Computed values

hexagonal AgBPb (P6₃/mmc) was studied in LDA, where its average DOS within approximately ±0.2 eV of the Fermi level equals 0.201 states/eV per atom.
TaS2 (R-3m) was studied in PBE+D3(BJ), where its average DOS within approximately ±0.2 eV of the Fermi level equals 0.475 states/eV per atom, its average band velocity magnitude at EF equals 5.435 10⁵ m/s, its isotropically averaged Drude plasma energy equals 4.753 eV, its unscreened plasma energy in the basal plane equals 5.692 eV, its ⟨ρλ⟩ (orientational average) equals 13.49 10⁻¹⁶ Ω m² and its bulk resistivity × MFP, basal plane equals 9.463 10⁻¹⁶ Ω m². Experiment gives TaS2 (P63/mmc) a plasma energy of 2.98 eV (roughly, in the basal plane, from the integrated optical conductivity, on a single crystal).
Within MS2, CrB-type yttrium monosilicide (Cmcm) is found to have an average DOS within approximately ±0.2 eV of the Fermi level of 0.498 states/eV per atom and an average band velocity magnitude at EF of 4.607 10⁵ m/s.
orthorhombic In₃Au₃Ti₂ (Amm2) (pressure: 4.5 GPa) was studied in PBEsol, where its average DOS within approximately ±0.2 eV of the Fermi level equals 0.635 states/eV per atom.
cubic Cd₂RuSc (Fm3̄m) was studied in PBEsol, where its average DOS within approximately ±0.2 eV of the Fermi level equals 1.123 states/eV per atom and its average band velocity magnitude at EF equals 3.166 10⁵ m/s.
Within LDA (VWN), trigonal AgYOTe (P3m1) is found to have an average DOS within approximately ±0.2 eV of the Fermi level of 0.303 states/eV per atom and an average band velocity magnitude at EF of 2.905 10⁵ m/s.
Within r²SCAN, HfMoN2 (Pmmn) is found to have an average DOS within approximately ±0.2 eV of the Fermi level of 0.137 states/eV per atom.
Mn6ZnGeC2 (P4/mmm) was studied in PBEsol, where its average DOS within approximately ±0.2 eV of the Fermi level equals 0.778 states/eV per atom, its spin polarisation of the electronic states near the Fermi level equals -42.61 %, its Voigt–Reuss–Hill shear modulus equals 104.3 GPa, its Hill Young's modulus EH equals 267.4 GPa, its C11 equals 456.7 GPa and its C12 equals 127.8 GPa.